Simulation summary

[r2SCAN+rVV10] monoclinic C2H2Cl4 (#14), at 1 GPa: atomic volume = 16 Å^3/atom
[SevenNet-0 (machine-learned potential)] cubic LiAu2 (#227): atomic volume = 20 Å^3/atom
[DFT (PBEsol)] tetragonal Pb2SnTi3O9 (#123): atomic volume = 12 Å^3/atom
[DFT (PBEsol)] trigonal Na2TiF6 (#162): atomic volume = 13 Å^3/atom; vs measured: Na2TiF6 (P-3m1): volume = 13.93 Å³/atom (diffraction)
[r2SCAN+SOC] L12 Pt3Sn (#221): atomic volume = 16 Å^3/atom; vs measured: volume = 16.00 Å³/atom (diffraction)
[rev-vdW-DF2] tetragonal PdN2F14 (#87): atomic volume = 13 Å^3/atom
[MACE-MPA-0 (machine-learned potential)] tetragonal Sn2GeSiO8 (#82): atomic volume = 10 Å^3/atom
[MACE-MPA-0 (machine-learned potential)] trigonal Mg2Pb2SSe3 (#156): atomic volume = 32 Å^3/atom
[EAM (force field)] Ta4Pd (I4/m), at 2.5 GPa: atomic volume = 18 Å^3/atom
[SevenNet-0 (machine-learned potential)] rhombohedral Ru2CuAl4 (#166): atomic volume = 14 Å^3/atom
[rVV10] monoclinic TaTi2S2Se4 (#8), -1.5% biaxial strain in the (001) plane: atomic volume = 21 Å^3/atom
[DFT (PBEsol)] SnTe2 (Pa-3): atomic volume = 35 Å^3/atom
[HISS] monoclinic HfAu4Zn (#12): atomic volume = 17 Å^3/atom
[CHGNet 0.3.0 (machine-learned potential)] monoclinic LuI3O9 (#14): atomic volume = 16 Å^3/atom
[DFT (PBEsol)] monoclinic Ta2Pt2S6TeSe (#8): atomic volume = 20 Å^3/atom
[MACE-MPA-0 (machine-learned potential)] tetragonal Ba2CuO2ClBr (#107): atomic volume = 22 Å^3/atom